crystal & space group & system & theory & remark & result & measured \\
\hline
Zr8Co2IrPt & P422, no. 89 & periodic 1/1 multilayer & PET-OMat-S (machine-learned potential) & - & bulk modulus 123 GPa & - \\
ordered Fe3Si0.5Ge0.5 & P-4m2, no. 115 & periodic 2/2 multilayer & DFT-LDA & - & density of states within about 0.4 eV of the Fermi level 0.924 states/eV per atom; spin polarisation near the Fermi level 5.75 %; shear modulus (Hill average) 98.06 GPa; Young's modulus (Hill average) 255.4 GPa; largest spin moment on one atom 1.957 μB; magnetocrystalline anisotropy (positive for an easy axis) 0.000 meV/atom & - \\
NiIr2Si2 & P-3m1 & - & r2SCAN+rVV10 & - & energy of formation -0.6 eV/atom & - \\
TaVPd & P4mm & 1 + 1 superlattice & TASK & - & calculated band gap 0.0 eV & - \\
Hf2RhAu3 & P4mm, no. 99 & - & r2SCAN+rVV10 & - & density of states within about 0.4 eV of the Fermi level 0.402 states/eV per atom & - \\
InSnCu2 & P-6m2 & 1 + 1 superlattice & HSE06 hybrid DFT & - & volume 19 Å³/atom & - \\
La2TaNbO8 & Cm & 1 + 1 superlattice & r2SCAN meta-GGA & - & volume 14 Å³/atom & - \\
TaTiCo6 & I4mm, no. 107 & periodic 1/1 multilayer & EAM (force field) & - & bulk modulus 185 GPa & - \\
La2ZrTiSi2 & P-4m2, no. 115 & - & BEEF-vdW & doubtful: it includes the strain energy of another functional's geometry & energy of formation -0.6 eV/atom & - \\
Zr2Ti2TeSSe6 & Pm & 1 + 1 superlattice & revTPSS & - & density of states within about 0.4 eV of the Fermi level 0.378 states/eV per atom & - \\
ordered Ba0.5Sr0.5Pb2 & P2/m, no. 10 & periodic 1/1 multilayer & vdW-DF2 & - & energy of formation -0.5 eV/atom & - \\
MnFeAl4 & P4/mmm, no. 123 & - & BEEF-vdW & - & density of states within about 0.4 eV of the Fermi level 0.488 states/eV per atom; spin polarisation near the Fermi level -47.85 %; largest spin moment on one atom 1.133 μB & - \\
HfZrRh2Pd2Ag2 & Pmmm, no. 47 & periodic 2/2 multilayer & SOGGA & - & volume 16 Å³/atom & - \\
Ga2Bi2SeS & Cm, no. 8 & periodic 1/1 multilayer & r2SCAN+D3(BJ) & - & energy of formation -0.4 eV/atom & - \\
clausthalite (PbSe) & - & - & DFT (PBEsol) & - & shear modulus (Hill average) 30.33 GPa; Young's modulus (Hill average) 76.61 GPa; elastic constant C11 138.4 GPa; elastic constant C12 11.63 GPa; elastic constant C44 17.60 GPa; Poisson's ratio (Hill average) 0.263 & shear modulus = 25.9 GPa (clausthalite), Young's modulus = 65.2 GPa (300 K, ultrasonic pulse-echo), C11 = 124 GPa (300 K), C12 = 19.3 GPa (300 K), C44 = 16.42 GPa (rock salt, 195.8 K), Poisson's ratio = 0.29 (300 K, from measured sound speeds, ultrasonic pulse-echo) \\
Ti4GeBCP & P-6m2 & 2 + 2 superlattice & DFT (PBEsol) & - & volume 13 Å³/atom & - \\